According to DFT (r2SCAN), Sn6S5 (C2/m) (-1.6% axial strain in the [001] direction) has an average volume per atom of 25 Å^3/atom.
At the MACE-MPA-0 (machine-learned potential) level, Fe2TeSeS2 (Pm) (biaxial ε_∥ = +1%, (100) plane) shows an average volume per atom of 16 Å^3/atom.
At the DFT (PBEsol) level, Ir2BC (P-6m2) shows an average volume per atom of 11 Å^3/atom.
According to DFT (LDA), CuPt4Ti (F-43m) has an average volume per atom of 16 Å^3/atom.
According to DFT (LDA), Pd2ZrAg (P63/mmc) has an average volume per atom of 17 Å^3/atom.
According to HSE06+D3(BJ), C8H8I4 (P21/c) has an average volume per atom of 15 Å^3/atom.
At the hybrid DFT (HSE06) level, Ca10N4SeS3 (P1) shows an average volume per atom of 21 Å^3/atom.
According to DFT (PBEsol), ZrIrSi (P-62m) has an average volume per atom of 16 Å^3/atom.
According to rVV10, C18H4I4N4S4 (P-1) (at 6 GPa) has an average volume per atom of 13 Å^3/atom.
At the r2SCAN+rVV10 level, Zr4CoN5 (I4/m) (remark: not the ground state) shows an average volume per atom of 12 Å^3/atom.
At the HSE06+D3(BJ) level, GaTlSeTe (P-6m2) shows an average volume per atom of 29 Å^3/atom.
According to DFT (r2SCAN), KRbH2I4 (I422) (+3% axial strain in the [100] direction) has an average volume per atom of 37 Å^3/atom.
At the DFT (PBEsol) level, Zn2Ta2C (R-3m) shows an average volume per atom of 14 Å^3/atom.
Measurements on unstrained AuLuSi (P-6m2) find a volume of 18.79 Å³/atom (diffraction). At the DFT (PBEsol) level, AuLuSi (P-6m2) (+2.25% axial strain in the [0001] direction) shows an average volume per atom of 19 Å^3/atom.
At the DFT (PBEsol) level, BAl3P3As (P3m1) shows an average volume per atom of 19 Å^3/atom.
According to DFT (PBEsol), ScTlF6 (R-3) has an average volume per atom of 16 Å^3/atom.
At the r2SCAN+D3(BJ)-ATM+SOC level, NbGe2 (I4/mmm) shows an average volume per atom of 16 Å^3/atom.
According to DFT (PBEsol), ZnMnS2 (P3m1) (opposite spins on successive (10-11) layers) has an average volume per atom of 20 Å^3/atom.
At the PET-OMAD-S (machine-learned potential) level, Zr3Te (I-4) shows an average volume per atom of 22 Å^3/atom.
At the SOGGA level, Ag5PO4F2 (Amm2) (+3% uniaxial strain along [100]) shows an average volume per atom of 13 Å^3/atom.
According to EAM (force field), Ag7Al (P-1) has an average volume per atom of 17 Å^3/atom.
At the DFT (r2SCAN) level, PbK2I4 (Imma) shows an average volume per atom of 43 Å^3/atom.
At the PET-OMAD-S (machine-learned potential) level, ordered Hg0.5Zn0.5Se (Pmc21) shows an average volume per atom of 25 Å^3/atom.
Experiment gives NaC (I41/acd) a volume of 18.12 Å³/atom (diffraction). At the PET-OMat-S (machine-learned potential) level, NaC (P-6m2) shows an average volume per atom of 14 Å^3/atom.
In the lab, PdTe (P63/mmc) shows a volume of 21.17 Å³/atom (diffraction). At the optB88-vdW level, PdTe (Fm-3m) shows an average volume per atom of 23 Å^3/atom.
According to hybrid DFT (HSE06), CdSr3O4 (Pm-3m) has an average volume per atom of 16 Å^3/atom.
At the DFT (LDA) level, CsRb2ReO4 (I-4) shows an average volume per atom of 20 Å^3/atom.
At the DFT (PBEsol) level, Pd3Si4 (R-3m) (biaxial ε_∥ = +2.4%, (0001) plane) shows an average volume per atom of 16 Å^3/atom.
At the DFT (r2SCAN) level, Pt3CoZr4Ge4 (Pm) shows an average volume per atom of 17 Å^3/atom.
According to PET-OMAD-S (machine-learned potential), CdZnS2 (P4/mmm) has an average volume per atom of 18 Å^3/atom.
According to WC, MnCs2F2Br4 (I4/mmm) has an average volume per atom of 31 Å^3/atom.
At the PET-OMat-S (machine-learned potential) level, Pb2ZnMg3S4Se2 (P1) (biaxial ε_∥ = -0.75%, (001) plane) shows an average volume per atom of 27 Å^3/atom.